{"compound": "rocksalt InAs", "space_group": "Fm-3m", "method": "PBE+SOC", "electronic DOS in a window of about ±0.2 eV centered on the Fermi energy [states/eV per atom]": 0.562, "mean carrier speed at the Fermi energy [10⁵ m/s]": 8.019}
{"compound": "SnSiGe2", "space_group": "I-42d", "method": "DFT (PBEsol)", "calculated E_gap [eV]": 0.4}
{"compound": "MgZn5O6", "space_group": "P3m1", "system": "+0.8% equibiaxial strain in (10-10)", "method": "rigid-ion Morse (force field)", "elastic strain energy [meV atom⁻¹]": 0.701, "average in-plane stress (tensile positive) [GPa]": 1.212}
{"compound": "TaNb2Co8Ni", "space_group": "Pmm2", "method": "MACE-MPA-0 (machine-learned potential)", "average volume per atom [Å³/atom]": 12}
{"compound": "GeSnSe4", "system": "sheet, +2.4% biaxial strain in its plane", "method": "DFT (PBE)", "remark": "without LO-TO splitting", "ω_max(Γ) [cm^-1]": 261}
{"compound": "K2In2IClBr2", "space_group": "P4mm", "method": "DFT (PBE)", "ρ_calc [g/cm³]": 3.661, "mean NN distance [Å]": 3.266, "a-axis lattice constant [Å]": 5.792, "cell length c [Å]": 8.520, "average nearest-neighbor distance at the 2-coordinate K site [Å]": 3.135}
{"compound": "Ba4PbSn5O15", "space_group": "P4/mmm", "method": "MACE-MPA-0 (machine-learned potential)", "bulk modulus [GPa]": 135}
{"compound": "Hf2TiVN4", "space_group": "P2/m", "method": "SCAN", "electronic DOS in a window of about ±0.2 eV centered on the Fermi energy [states/eV per atom]": 0.237, "electron spin polarization in an energy window around EF [%]": -37.82, "largest on-site spin moment [Bohr magnetons]": 1.983}
{"compound": "SnZnO2", "space_group": "R3m", "method": "DFT (PBE)", "electron effective mass [m_0]": 0.48}
{"compound": "B2 CoAl", "space_group": "Pm-3m", "method": "r2SCAN meta-GGA", "electronic DOS in a window of about ±0.2 eV centered on the Fermi energy [states/eV per atom]": 0.351, "mean carrier speed at the Fermi energy [10⁵ m/s]": 3.271}
{"compound": "Fe2CoPd", "space_group": "P4/mmm", "system": "-1% equibiaxial strain in (001)", "method": "DFT (PBEsol)", "net magnetization [μ_B/atom]": 1.9}
{"compound": "In3GaAl2N6", "space_group": "Cm", "system": "uniaxial ε_[100] = -3%, ε⊥ = 0", "method": "HSE06@PBE", "calculated E_gap [eV]": 1.8}
{"compound": "GaN", "space_group": "P63/mmc", "method": "HSE06 hybrid DFT", "calculated E_gap [eV]": 2.6, "measured": "GaN (hexagonal, P63mc): band gap 3.4 eV"}
{"compound": "VFeP", "space_group": "F-43m", "method": "r2SCAN meta-GGA", "average volume per atom [Å³/atom]": 12}
{"compound": "FePtPdNi", "space_group": "Pmmm", "method": "DFT (PBEsol)", "ΔHf [eV atom⁻¹]": -0.1}
{"compound": "Au3Cu2Ag3", "space_group": "P-4m2", "system": "-3% equibiaxial strain in (001)", "method": "MACE-MPA-0 (machine-learned potential)", "average volume per atom [Å³/atom]": 16}
{"compound": "CoCu", "space_group": "Pm-3m", "method": "MEAM (force field)", "VRH shear modulus G [GPa]": 42.04, "polycrystalline Young's modulus (Hill) [GPa]": 115.7, "relative energy vs. the P2/m polymorph [meV atom⁻¹]": 152.4, "Poisson's ratio (Hill)": 0.376}
{"compound": "La2Ru3Fe3Si4", "space_group": "P2/m", "method": "DFT (PBEsol)", "calculated E_gap [eV]": 0.0}
{"compound": "GeSi3O8", "space_group": "Fmm2", "method": "HSE06@PBE", "calculated E_gap [eV]": 6.7}
{"compound": "MoO3", "system": "free-standing 2D crystal, isotropic in-plane strain of +2%", "method": "r2SCAN meta-GGA", "mean NN distance [Å]": 1.762, "out-of-plane distance between the outermost atoms [Å]": 6.156, "shortest center-to-vertex distance in the O coordination polyhedron [Å]": 1.670, "d_max from O to its first coordination shell [Å]": 1.964}
{"compound": "RuCoNi3Al5", "space_group": "Amm2", "system": "ε_[010] = -1.5%, uniaxial", "method": "PET-OMat-S (machine-learned potential)", "elastic strain energy [meV atom⁻¹]": 1.794, "applied uniaxial stress (σ > 0 for tension) [GPa]": -3.099}
{"compound": "TaNb2C3", "space_group": "Immm", "system": "-2% equibiaxial strain in (001)", "method": "r2SCAN meta-GGA", "wavenumber of the lowest-lying optical phonon at the Brillouin zone centre (negative if imaginary) [cm^-1]": 130.0}
{"compound": "La2ScAlO6", "space_group": "P4/mmm", "method": "DFT (PBEsol)", "a-axis lattice constant [Å]": 5.482, "cell length c [Å]": 3.942, "ρ_calc [g/cm³]": 6.248, "mean NN distance [Å]": 2.065, "shortest center-to-vertex distance in the Al coordination polyhedron [Å]": 1.851, "d_max from Al to its first coordination shell [Å]": 1.971}
{"compound": "TaWS4", "system": "free-standing 2D crystal, uniaxial ΔL/L0 = +1.5% along the in-plane direction orthogonal to a shortest lattice vector", "method": "DFT (PBEsol)", "a-axis lattice constant [Å]": 3.220, "b-axis length [Å]": 5.697, "mean NN distance [Å]": 2.418, "out-of-plane distance between the outermost atoms [Å]": 3.109, "shortest center-to-vertex distance in the Ta coordination polyhedron [Å]": 2.436, "d_max from Ta to its first coordination shell [Å]": 2.469}
{"compound": "CsKSn2Br6", "space_group": "P4/mmm", "method": "SevenNet-l3i5 (machine-learned potential)", "ΔHf [eV atom⁻¹]": -1.3}
{"compound": "YSc2GaN4", "space_group": "I4/mmm", "method": "r2SCAN meta-GGA", "ΔHf [eV atom⁻¹]": -1.5}
{"compound": "W6IrPt", "space_group": "P4/mmm", "method": "DFT (PBEsol)", "ρ_calc [g/cm³]": 20.18, "mean NN distance [Å]": 2.782, "a-axis lattice constant [Å]": 3.943, "cell length c [Å]": 7.885, "average nearest-neighbor distance at the 12-coordinate Ir site [Å]": 2.783}
{"compound": "AgZr2", "space_group": "I4/mmm", "method": "r2SCAN meta-GGA", "average volume per atom [Å³/atom]": 21, "measured": "volume 21.08 Å³/atom (diffraction)"}
{"compound": "W2TiVO8", "space_group": "Cmm2", "method": "PET-OMAD-S (machine-learned potential)", "wavenumber of the lowest-lying optical phonon at the Brillouin zone centre (negative if imaginary) [cm^-1]": 137.3}
{"compound": "BaSrTi2O6", "space_group": "Amm2", "system": "ε_[010] = +3%, uniaxial", "method": "r2SCAN meta-GGA", "calculated smallest valence-to-conduction band gap at the same k-point [eV]": 2.442, "measured": "BaSrTi2O6 (alloy, Pm-3m): smallest direct gap 3.96 eV (film, optical transmittance)"}
{"compound": "WMo3S8", "space_group": "Pmm2", "system": "-1.2% equibiaxial strain in (010)", "method": "PBE+D3(BJ)", "harmonic average of the effective mass of holes over crystal directions [m_0]": 0.749, "elastic strain energy [meV atom⁻¹]": 5.018, "average in-plane stress (tensile positive) [GPa]": -3.673}
{"compound": "NiAuAg6In4", "space_group": "Cm", "system": "+2% biaxial strain parallel to (010), zero out-of-plane strain", "method": "r2SCAN meta-GGA", "electronic DOS in a window of about ±0.4 eV centered on the Fermi energy [states/eV per atom]": 0.349, "elastic strain energy [meV atom⁻¹]": 8.017, "average in-plane stress (tensile positive) [GPa]": 3.315}